Simulation summary

Formula, Symmetry, Case, measured, Method, Ionization potential [eV]
SbO2F(100) slab, No. 15, -, -, r²SCAN, 8.87
titanite-type CaSi2O5(100) slab, No. 15, -, -, r²SCAN, 6.82
SrLaNiTaO6, Pc, (010) surface, -, r2SCAN+U, 6.00
Ca3Mg5F16(411) slab, No. 13, -, -, r2SCAN+rVV10, 8.35
BeGa2SiN4(100) slab, No. 33, -, -, r²SCAN, 5.81
NbSbO5(010) slab, No. 9, -, -, r²SCAN, 7.44
CsW2O6F, C2, (001) surface, -, r2SCAN+rVV10, 6.89
Mg2Mo3O8, P63mc, (11-20) surface, -, r²SCAN, 5.83
LiZnGeO2(BO3), No. 55, (201) surface plane, -, r²SCAN, 6.56
scheelite-type barium tungsten oxide(001) slab, No. 88, -, -, r²SCAN, 7.20
LaYN2(110) slab, No. 33, -, -, r²SCAN, 2.60
BaGeAs2, I-42d, (110) surface, -, r²SCAN, 3.81
InGaTe2, Pnnm, (010) surface, -, r²SCAN, 5.27
La10Cu7O22(010) slab, No. 65, -, -, r2SCAN+U+rVV10, 6.26
CuAlTe2, I-42d, (110) surface, -, r2SCAN+rVV10, 5.20
Sn2RuTe2(100) slab, No. 4, -, -, r2SCAN+rVV10, 4.45
Sr4Cu2ScInO6Se2(001) slab, No. 11, -, -, r²SCAN, 5.25
HfTi6S14(0001) slab, No. 148, -, -, r2SCAN+rVV10, 6.19
LuHfTaN4(130) slab, No. 36, -, -, r²SCAN, 4.20
PON, I212121, (100) surface, -, r²SCAN, 8.71
ZnSi2CN2(10-10) slab, No. 186, -, -, r2SCAN+rVV10, 5.72
titanium(IV) oxide(110) slab, No. 139, -, TiO2 (P42/mnm): ionisation energy 8.2 eV ((110) face), r²SCAN, 7.12
Ca6Y2O9, P-31m, (2-1-12) surface, -, r²SCAN, 4.46
potassium tetrahydridozincate(001) slab, No. 62, -, -, r²SCAN, 4.44